Benchmark for C3H4KN7O (P21)

### Volume
| source | value | notes |
|---|---|---|
| r2SCAN+rVV10 | 10.56 Å³/atom | calculated |
| measured | 11.08 Å³/atom | 153 K, diffraction |